DFT results

According to PET-OMat-S+D3(BJ) (machine-learned potential), InAl2As3 (P3m1) has a mean atomic volume of 24.6 Å³ per atom.
According to GGA-PBEsol, ordered Sc0.5In0.5N (P3m1) (-3% equibiaxial strain in (0001)) has a mean atomic volume of 14.4 Å³ per atom.
At the PET-OMAD-S (machine-learned potential) level, CrMo3 (Fm-3m) shows a mean atomic volume of 14.4 Å³ per atom.
According to GGA-PBEsol, HfNbC2 (P4/mmm) has a mean atomic volume of 11.6 Å³ per atom.
Experimentally, unstrained SiC (6-layer polytype, P63mc) has a volume of 10.36 Å³/atom (diffraction). At the r²SCAN level, 6H-silicon carbide (P63mc) (+1.5% uniaxial deformation along [0001]) shows a mean atomic volume of 10.4 Å³ per atom.
At the LDA level, Li4Zn4PN3 (P-43m) shows a mean atomic volume of 10.5 Å³ per atom.
According to PET-OMAD-S (machine-learned potential), GaAl2N2As (I-4m2) has a mean atomic volume of 14.1 Å³ per atom.
According to GGA-PBEsol, WTaC2 (Imm2) has a mean atomic volume of 10.8 Å³ per atom.
At the r²SCAN level, Zr2CN (P4/mmm) shows a mean atomic volume of 12.6 Å³ per atom.
At the AM05 level, AlBN2 (P3m1) (+1.2% equibiaxial strain in (10-10)) shows a mean atomic volume of 8.4 Å³ per atom.
In experiments on unstrained BaF2 (Fm-3m), the volume is 19.86 Å³/atom (diffraction). At the GGA-PBEsol level, frankdicksonite (barium fluoride) (-1.2% uniaxial deformation along [001]) shows a mean atomic volume of 19.4 Å³ per atom.
In experiments on SrAuSb (P63/mmc), the volume is 27.40 Å³/atom (diffraction). According to GGA-PBEsol, SrAuSb (P63/mmc) has a mean atomic volume of 27.3 Å³ per atom.
Measurements on LiZnN (F-43m) find a volume of 9.67 Å³/atom (diffraction). At the GGA-PBEsol level, LiZnN (F-43m) shows a mean atomic volume of 9.6 Å³ per atom.
Measurements on CaO (Fm-3m) at ambient pressure find a volume of 13.94 Å³/atom (298 K, diffraction). At the GGA-PBEsol level, calcium oxide (CaO) (P = 12 GPa) shows a mean atomic volume of 12.4 Å³ per atom.
In the lab, LaZn (Pm-3m) shows a volume of 26.37 Å³/atom (diffraction). At the PBE+D3(BJ) level, B2 LaZn shows a mean atomic volume of 25.4 Å³ per atom.
Experiment gives ScH2 (Fm-3m) a volume of 9.12 Å³/atom (diffraction). According to GGA-PBEsol, fluorite-type scandium dihydride (Fm-3m) has a mean atomic volume of 8.8 Å³ per atom.
In the lab, unstrained Sn (Fd-3m) shows a volume of 34.19 Å³/atom (diffraction). According to GGA-PBEsol, gray tin (tin) (+1.5% equibiaxial strain in (001)) has a mean atomic volume of 35.5 Å³ per atom.
According to GGA-PBEsol, ZrSiC2 (P3m1) (+2.4% uniaxial deformation along [11-20]) has a mean atomic volume of 13.3 Å³ per atom.
In experiments on unstrained ZnTe (F-43m), the volume is 28.22 Å³/atom (diffraction). According to GGA-PBEsol, zinc telluride (ZnTe) (-0.5% equibiaxial strain in (111)) has a mean atomic volume of 27.7 Å³ per atom.
According to Stillinger-Weber (force field), ordered Cd0.5Zn0.5Se (P-4m2) (P = 2 GPa) has a mean atomic volume of 24.3 Å³ per atom.
Experiment gives ZrNiSn (F-43m) a volume of 19.04 Å³/atom (diffraction). According to GGA-PBEsol, half-Heusler zirconium nickel tin (F-43m) has a mean atomic volume of 18.6 Å³ per atom.
According to r²SCAN, Ti2NbCN2 (I4/mmm) has a mean atomic volume of 10.1 Å³ per atom.
At the GGA-PBEsol level, CuMgPdSn (F-43m) shows a mean atomic volume of 16.1 Å³ per atom.
In the lab, Pt2Si (I4/mmm) at ambient pressure shows a volume of 15.49 Å³/atom (diffraction). According to RPBE, diplatinum silicide (Pt2Si) (I4/mmm) (P = 1.5 GPa) has a mean atomic volume of 15.9 Å³ per atom.
Measurements on Cs2NaBiCl6 (Fm-3m) find a volume of 31.87 Å³/atom (298 K, diffraction). According to PET-OMat-S+D3(BJ) (machine-learned potential), double perovskite cesium sodium bismuth chloride has a mean atomic volume of 32.1 Å³ per atom.
At the PET-OMAD-S (machine-learned potential) level, W2RuPt (Pmm2) shows a mean atomic volume of 14.8 Å³ per atom.
According to MACE-MPA-0 (machine-learned potential), B2AsSb (R3m) (+1.5% uniaxial deformation along [0001]) has a mean atomic volume of 16.3 Å³ per atom.
As measured, TiC (Fm-3m) at ambient pressure has a volume of 10.13 Å³/atom (diffraction). According to r²SCAN, rock-salt titanium carbide (Fm-3m) (P = 9 GPa) has a mean atomic volume of 9.8 Å³ per atom.
According to GGA-PBEsol, ordered NbFeSb0.25As0.75 (P-43m) has a mean atomic volume of 15.4 Å³ per atom.
At the r²SCAN level, Cu2Al3 (P-3m1) (+1% equibiaxial strain in (0001)) shows a mean atomic volume of 14.8 Å³ per atom.
Experimentally, SiO2 (P3121) has a volume of 12.58 Å³/atom (diffraction). At the MACE-MPA-0 (machine-learned potential) level, SiO2 (I41/amd) shows a mean atomic volume of 8.9 Å³ per atom.
Experiment gives unstrained ZnO (P63mc) a volume of 11.90 Å³/atom (293 K, diffraction). According to rigid-ion Morse (force field), zinc oxide (ZnO) (-0.8% equibiaxial strain in (0001)) has a mean atomic volume of 11.6 Å³ per atom.